- O5 Ta2, (010) surface slab, ~13 Å thick: r2SCAN ionization potential 5.86 eV
- Nb2 O5, neutral oxygen vacancy (site 1 of 5) in a sheet, cell size N_atoms = 28: PBE ionization potential 6.48 eV
- ordered InP0.5Sb0.5 in R3m, (11-20) surface plane, 8.9 Å thick film: revPBE+D3(BJ) ionization potential 4.76 eV
- wurtzite AgBr, (11-20) surface plane, 8.7 Å thick film: PBE ionization potential 6.04 eV; vs experiment: AgBr (Fm-3m): ionisation energy 6 eV (photoemission threshold)
- theta-Al2O3, (100) surface plane, 11.6 Å thick film: HSE06@PBE ionization potential 8.31 eV
- ordered GaSe0.5S0.5 in P-3m1, nanosheet, 2-layer: PBE ionization potential 5.83 eV
- HfZrSeS5, sheet: LDA (remark: doubtful) ionization potential 5.81 eV
- Br1 I1 Mg1 in P3m1, nanosheet, number of layers: 1: r2SCAN ionization potential 6.46 eV
- zincblende GaAs, (110) surface plane, 8.0 Å thick film: HSE06 ionization potential 5.36 eV; vs experiment: ionisation energy 5.56 eV ((110) face)
- Mg1 O3 Zn2 in P3m1, (11-20) surface plane, 8.0 Å thick film: PBE ionization potential 5.59 eV
- Cl6 Ni1 Ti1 in R3, nanosheet, number of layers: 1: LDA ionization potential 6.99 eV
- ordered MoSe0.5Te1.5 in P21/m, nanosheet, 2-layer: PBEsol ionization potential 4.63 eV
- S2 Ti1 in P-3m1, nanosheet, number of layers: 1: optB88-vdW ionization potential 5.86 eV
- ordered GaTe0.5Se0.5 in P63mc, nanosheet, 2-layer: PBE+D3(BJ) (remark: doubtful) ionization potential 4.82 eV
- ordered ZnS0.5Se0.5 in R3m, (11-20) surface plane, 5.8 Å thick film: LDA ionization potential 6.03 eV
- tetragonal gamma-LiAlO2, (001) surface plane, 6.3 Å thick film: HSE06@PBE ionization potential 7.69 eV